Computed values

Within PBE, RbO3 (rubidium ozonide) (I4/mcm, No. 140) (remark: doubtful: the average over energy may be far from the value at the Fermi level itself, and can even change the other way) is found to have a density of states within about 0.4 eV of the Fermi energy of 0.678 states/eV per atom.

Within PBE, MnCoNi intermetallic (P3m1, No. 156) is found to have a density of states within about 0.2 eV of the Fermi energy of 1.652 states/eV per atom, a mean Fermi velocity ⟨v_F⟩ of 1.966 10⁵ m/s, a near-E_F spin polarization of 4.98 % and a largest atomic spin magnetic moment of 2.376 μ_B.

Co2Fe2Ni (I4mm) was studied in PET-OMat-S (machine-learned potential), where its K_0 equals 167 GPa.

K2SeBr6 (potassium hexabromoselenate) (Fm-3m, No. 225) was studied in PBEsol+D3(BJ), where its electron effective mass equals 0.25 m₀.

Within HSE06, ScAlP2 (P3m1) is found to have a calculated electronic band gap of 2.53 eV.

Ge2Bi2Te5 (R3m, No. 160) was studied in r2SCAN+rVV10 (remark: doubtful: it includes the strain energy of another functional's geometry), where its formation enthalpy equals -0.14 eV atom⁻¹. Experimentally, Ge2Bi2Te5 (P-3m1) has a formation enthalpy of -210 kJ/mol (powder, 298 K, EMF of concentration cells).

GeSb2Te4 (GST124) (R-3m, No. 166) (-2.25% strain applied along the [1-100] axis) was studied in r2SCAN, where its density of states within about 0.2 eV of the Fermi energy equals 0.322 states/eV per atom.

Within PBE+U, Tl14Fe2O9 (P3) is found to have a largest atomic spin magnetic moment of 4.180 μ_B.